GGA-PBEsol run on CsCl-type LiPd (Pm-3m), (110) surface, 8.3 Å film finished: work function = 3.94 eV
GGA-PBEsol run on Al₂LuYO₆ (R3) finished: mean electron mass = 0.44 electron masses
MACE-MPA-0 (machine-learned potential) run on Ga₃AlZnCdO₈ (Cm) finished: bulk modulus = 173 GPa
r²SCAN run on InGa5As2Sb4 (P3m1), neutral Sb vacancy (site 4 of 4), 36-atom cell finished: mean outward shift of the defect site's first shell of neighbours = -0.324 Å, largest shift of a host atom = 0.516 Å
GGA-PBE run on MoSTe, Br dopant on a S site (BrS) in a sheet, 1 in 12 (remark: doubtful) finished: work function = 3.46 eV
r²SCAN run on GaIn₃P₃As (Cm), Zn dopant on an In site (ZnIn) (site 2 of 3), 1 in 12 finished: substitution energy = 0.76 eV
WC run on B1 scandium nitride finished: volume = 11.2 Å³ per atom [observed: volume = 10.94 Å³/atom (diffraction)]
r2SCAN+rVV10 run on GeP (C2/m), sheet, 3 layers finished: ionization potential = 4.96 eV
GGA-PBEsol run on cubic tin monophosphide finished: lattice constant a = 5.512 Å [observed: a = 5.536 Å (NaCl type, high-pressure phase quenched to ambient, powder X-ray diffraction)]
GGA-PBEsol run on Cd₃ZnBe₂Te₆ (P1) finished: bulk modulus = 48 GPa
r2SCAN+rVV10 run on wurtzite indium antimonide, (112̄0) surface plane, 11.7 Å film finished: electron affinity = 3.99 eV [observed: InSb (cubic, F-43m): electron affinity = 4.59 eV]
GGA-PBEsol run on Cs₂BrCl (P4/mmm) finished: mean electronic relative permittivity = 3.074, long-wavelength refractive index (mean over directions) = 1.753, birefringence (extraordinary less ordinary index) = 0.003
r2SCAN+rVV10 run on WMoO6 (Pmn21) (remark: doubtful: it includes the strain energy of another functional's geometry) finished: energy of formation = -2.18 eV per atom
PW91 run on wurtzite InN (P63mc), (10-10) surface, 12.4 Å film finished: electron affinity = 4.93 eV [observed: InN (P63mc): electron affinity = 5.8 eV (approximate value)]
SevenNet-0 (machine-learned potential) run on SiO2 (P6222) finished: energy of formation = -2.83 eV per atom [observed: SiO2 (phase not stated): formation enthalpy = -217.7 kcal/mol (298 K, crystalline)]
DFT-LDA run on Al₂Ni (Immm), (001) surface plane, 4.0 Å film finished: work function = 4.07 eV
PBE+D3(BJ) run on beta-vanadium pentoxide (P2₁/m) finished: hole mass (harmonic mean over directions) = 2.767 m_e
PET-OMat-S (machine-learned potential) run on Pd (Fm-3m), (111) surface, 17.9 Å film finished: surface energy = 1.27 J/m² [observed: Pd (fcc, Fm-3m): mean surface energy = 2.1 J/m²]
HSE06@PBE run on AgLi₃Cl₃Br (I4mm) finished: calculated band gap = 3.80 eV
GGA-PBEsol run on Al10InGaN12 (C2/m) finished: density = 4.911 g/cm³, mean distance to the nearest neighbour = 1.998 Å, lattice constant a = 9.668 Å, lattice constant b = 8.754 Å, lattice constant c = 5.050 Å, β of the conventional cell = 100.0 °
GGA-PBE run on zinc blende boron phosphide (F4̄3m), (110) surface plane, 6.4 Å film finished: calculated smallest direct gap = 1.525 eV [observed: BP (F-43m): smallest direct gap = 4.25 eV (film, photo- and electroreflectance)]
HSE06@PBE run on SnSSe (Imma), (110) surface, 5.3 Å film finished: ionization potential = 6.34 eV
GGA-PBEsol run on zinc (Fm3̄m), substitutional Bi dopant (BiZn), 1 in 27 finished: density of states within about 0.4 eV of the Fermi level = 0.272 states/eV per atom
PET-OMAD-S (machine-learned potential) run on VTaC₂ (P4/mmm) finished: energy of formation = -0.56 eV per atom
r2SCAN+rVV10 run on Ti₄S₂Se₃Te₃ (P3m1) finished: density of states within about 0.4 eV of the Fermi level = 0.539 states/eV per atom
GGA-PBEsol run on ScInN2 (P2/m) finished: static permittivity = 45.5
GGA-PBE run on Al₅Sb₄Bi (I4̄m2), Se dopant on a Bi site (SeBi), 1 in 5 (remark: doubtful) finished: substitution energy = -0.61 eV
AM05 run on β-Si3N4 (P63/m), (0001) surface, 7.3 Å film (remark: doubtful: it includes the strain energy of another functional's geometry) finished: surface energy = 2.93 J/m² [observed: Si3N4 (phase not stated): mean surface energy = 1.8 J/m² (clean powder)]
non-SCC DFTB (tight binding) run on silicon carbide (R3̄m), (112̄0) surface plane, 6.2 Å film finished: surface energy = 2.33 J/m² [observed: SiC (hexagonal, P63mc): mean surface energy = 3 J/m²]
GGA-PBEsol run on Cd2GeSiO6 (R3) finished: elastic constant C44 = 36.41 GPa, highest zone-centre vibration of the computed cell = 715.4 cm⁻¹, Poisson's ratio (Hill average) = 0.345, longitudinal speed of sound in a polycrystal = 6.328 km/s, transverse speed of sound in a polycrystal = 3.079 km/s, elastic Debye temperature = 464.4 K
AM05 run on TaAlCSi (R3m), (112̄0) surface plane, 9.1 Å film finished: density of states within about 0.2 eV of the Fermi level = 0.327 states/eV per atom
DFT-LDA run on nickel (Fm3̄m) finished: net moment = 0.61 μB per atom [observed: saturation moment per atom = 0.606 μB (fcc, 0 K)]